Experimentally, Te (P3121) has a volume of 33.94 Å³/atom (diffraction). We ran CHGNet 0.3.0 (machine-learned potential) on t-tellurium (remark: doubtful: it relaxed to a cell whose proportions differ from the given one's by over 8%) and found that its volume is 38 Å³ per atom.
We ran r2SCAN meta-GGA on a (010)-oriented surface of Ca$_2$GeSn [Amm2] (7.0 Å film) and found that its density of states within about 0.2 eV of the Fermi level is 0.517 states/eV per atom.
We ran DFT (PBE) on a slab model of the (10$\bar{1}$0) surface of CuScSi (about 11 Å thick (on the ordered crystal's own axes), with Cd for the outermost Sc) and found that its work function is 4.2 eV.
When HfTiO4 [C2/m] is calculated with DFT (PBEsol), the volume is 13 Å³ per atom.
When AlN (P63mc) is measured, the band gap is 6.2 eV (adamantine, 300 K). We ran DFT (PBEsol) on AlN (aluminum nitride) and found that its computed smallest direct gap is 3.900 eV.
When a (100)-oriented surface of Pd$_2$Sb$_2$Y [P4/nmm] (4.5 Å film) is calculated with r2SCAN+rVV10, the computed band gap is 0.0 eV.
When the (10-10) surface of VMoN2 [P-3m1] (4.8 Å film) is calculated with DFT-LDA, the work function is 4.8 eV.
When CdCl2-type cadmium(II) bromide is calculated with DFT-LDA, the highest zone-centre vibration of the computed cell is 177.8 cm⁻¹.
When neutral Pb$_\text{Te}$ in PbSnTe$_2$ [R$\bar{3}$m] (28-atom cell, from the pure elements) is calculated with MACE-MPA-0 (machine-learned potential), the formation energy is 1.6 eV.
When a freestanding sheet of BiS$_3$Sb is calculated with DFT (PBEsol), the ionization potential is 5.9 eV.
We ran DFT (PBEsol) on a (010)-oriented surface of Ge$_2$N$_4$Si [P2$_1$/m] (4.5 Å film) and found that its ionization potential is 6.0 eV.
We ran MS2 on a freestanding sheet of GaGeTe (gallium germanium telluride) and found that its ionization potential is 5.2 eV.
We ran SCAN on a (11$\bar{2}$0)-oriented surface of Al$_2$AsSb [R3m] (4.2 Å film) and found that its electron affinity is 3.7 eV.
When the (100) surface of Sr2PdO3 [Immm] (5.4 Å film) is calculated with DFT (PBE), the mean distance to the nearest neighbour is 2.133 Å, the distance between the film's outermost nuclei is 3.654 Å and the shortest distance between two atoms is 2.016 Å.
We ran PBE+D3(BJ) on neutral V$_\text{N}$ (next to 2 Ge and 1 Si) in Ge$_3$N$_8$Si$_3$ [R3] (28-atom cell) and found that its computed widest gap near the Fermi level is 0.936 eV and its computed gap between filled and empty levels is 0.000 eV.
We ran r2SCAN+D3(BJ) on HfSeTe [P3m1] and found that its lattice constant a is 3.856 Å, its lattice constant c is 6.502 Å, its density is 7.635 g/cm³, its mean distance to the nearest neighbour is 2.734 Å and its mean spacing of the layers is 6.503 Å.